Simulation summary

When Fe2CaO4 (space group I-4, tetragonal) is calculated with r2SCAN+U, the theoretical density is 3.36 g/cm^3. In experiments on Fe2CaO4 (Pnma), the density is 4.81 g/cm³.
We ran r2SCAN+rVV10 on BaSiN2 (space group C2/c, monoclinic) and found that its formation energy per atom is -1.30 eV/atom.
We ran DFT (r2SCAN) on Tl3Eu (space group C2/m, monoclinic) and found that its formation energy per atom is -0.28 eV/atom.
We ran DFT (r2SCAN) on Nb2Sc3Li3C4 (space group R-3m, rhombohedral) and found that its volume per atom is 15.7 A^3/atom.
We ran DFT (r2SCAN) on AuLi3C4 (space group R-3m, rhombohedral) and found that its volume per atom is 13.7 A^3/atom.
We ran the learned potential PET-MAD, at its own relaxed structure and not DFT's on KSb4F13 (space group P1, triclinic) and found that its volume V after geometry optimisation with a machine-learned force field is 16.94 A^3/atom, its MLIP formation energy (MLIP-relaxed structures) is -2.540 eV/atom and its energy relative to competing phases from a machine-learning potential at its own optimized geometries is 41 meV atom⁻¹. As measured, KSb4F13 (I4/m) has a volume of 16.42 Å³/atom (diffraction).
When Ba2ZnAs2 (space group Ibam) (gap: G0W0, wavelength: 589, thickness: 500) is calculated with r2SCAN with independent particles and G0W0's gap, where absorption reaches 1 per μm (remark: by direct transitions alone, 0.20 eV above the indirect gap), the absorption onset (α = 1 μm⁻¹) is 1.61 eV.
We ran r2SCAN+U on K2CoVO5H (space group Ama2, orthorhombic) and found that its net magnetization is 0.00 μB per atom.
We ran DFT (r2SCAN) on AuCu4Y (space group F-43m, cubic) and found that its net magnetization is 0.00 μB per atom.
We ran DFT (PBE) on Ir2CuSn (space group Fm-3m) and found that its volume per atom is 15.3 A^3/atom.
When Ti5Se4 (space group I4/m, tetragonal) is calculated with DFT (PBE), the theoretical density is 5.59 g/cm^3, the E_compound − E_competing phases is -25 meV atom⁻¹, the cohesive energy per atom is 5.16 eV/atom and the Fermi-level density of states is 0.79 per eV per atom.
We ran r2SCAN+rVV10 on BaLi2Te2 (space group I4/mmm, tetragonal) and found that its theoretical density is 4.79 g/cm^3, its E_compound − E_competing phases is 28 meV atom⁻¹ and its cohesive energy per atom is 3.62 eV/atom.